First-principles data

Task: estimate the SevenNet-0 (machine-learned potential) result for Zn4S3Te in Cm.
Answer: volume 22.4 Å^3/atom

Task: estimate the HSE06 result for Sc4SbP2S in Cmmm.
Answer: volume 19.9 Å^3/atom

Measurements on AgNiO2 (R-3m) find a volume of 11.45 Å³/atom (diffraction).
Q: What does PBEsol give for AgNiO2 in C2/m?
A: The volume is 11.2 Å^3/atom.

Q: What does r2SCAN+D3(BJ) give for Bi2Sb4SeTe8 in C2/m?
A: The volume is 32.9 Å^3/atom.

Q: What does r2SCAN give for CuSnO3 in R-3?
A: The volume is 11.3 Å^3/atom.

Task: estimate the r2SCAN result for Rb8SiGeO8 in P1.
Answer: volume 20.6 Å^3/atom

Q: What does PBEsol give for BaPbAlBiO6 in F-43m?
A: The volume is 13.0 Å^3/atom.

Task: estimate the PBEsol result for MgIr2Zn6 in R-3m.
Answer: volume 13.8 Å^3/atom

Q: What does r2SCAN give for RbKCdO2 in I4mm?
A: The volume is 23.0 Å^3/atom.

When TiSe2 (P-3m1) is measured, the volume is 21.60 Å³/atom (diffraction).
Q: What does rev-vdW-DF2 give for 1T-TiSe2?
A: The volume is 21.5 Å^3/atom.

Q: What does r2SCAN+rVV10 give for SrGeF6 in Fm-3m?
A: The volume is 18.4 Å^3/atom.

Q: What does r2SCAN+D3(BJ) give for Re2VSe5Te in Cm?
A: The volume is 21.1 Å^3/atom.

Q: What does r2SCAN give for NiPtTe10 in C2/m?
A: The volume is 29.5 Å^3/atom.

Q: What does HSE06 give for Fr2SbAs2 in C2/m?
A: The volume is 46.2 Å^3/atom.

Q: What does vdW-DF2 give for Mn8Ge in I4/mmm?
A: The volume is 11.8 Å^3/atom.

Q: What does MACE-MPA-0+D3(BJ) (machine-learned potential) give for BaSr3PBr5 in Imm2?
A: The volume is 33.9 Å^3/atom.

Q: What does PBEsol give for VSn in P6/mmm?
A: The volume is 19.3 Å^3/atom.

Q: What does r2SCAN-L give for YHfZn6 in P-6m2?
A: The volume is 16.9 Å^3/atom.

Task: estimate the r2SCAN+D3(BJ) result for Ti5In6 in Immm.
Answer: volume 19.5 Å^3/atom

Task: estimate the MS-PBEl result for RbLiCdTe2 in I-4m2.
Answer: volume 34.1 Å^3/atom

Q: What does PBEsol give for Mn3Fe3Sn2 in Pm?
A: The volume is 13.2 Å^3/atom.

Task: estimate the PBEsol result for Pu4BiSb3 in Pm-3m.
Answer: volume 29.7 Å^3/atom

As measured, CdGeO3 (C2/c) has a volume of 12.98 Å³/atom (diffraction).
Task: estimate the HSE06 result for CdGeO3 perovskite in Pnma.
Answer: volume 10.2 Å^3/atom

Q: What does HSE06+D3 give for Li2SeI6 in R-3?
A: The volume is 33.7 Å^3/atom.

Task: estimate the r2SCAN result for YSc2Hf3N6 in C2/m.
Answer: volume 12.0 Å^3/atom

Q: What does PBEsol give for CaEuGeAs2 in Cm?
A: The volume is 24.0 Å^3/atom.

Task: estimate the r2SCAN result for Ni6Zn2N in Fm-3m.
Answer: volume 10.5 Å^3/atom

Task: estimate the r2SCAN+rVV10 result for Ni2PTe2 in P63/mmc.
Answer: volume 19.5 Å^3/atom

Experimentally, PdS (P42/m) has a volume of 17.08 Å³/atom (diffraction).
Q: What does PBEsol give for PdS in P63/mmc?
A: The volume is 15.7 Å^3/atom.

Task: estimate the HSE06 result for TaNb3Ru12 in Im-3m.
Answer: volume 14.3 Å^3/atom

Task: estimate the PET-MAD-S 1.6 (machine-learned potential) result for In2Ga3P3S3 in Pmm2.
Answer: volume 23.1 Å^3/atom

Task: estimate the PET-MAD-S 1.6+D3(BJ) (machine-learned potential) result for Ta3VS10 in Pm.
Answer: volume 26.7 Å^3/atom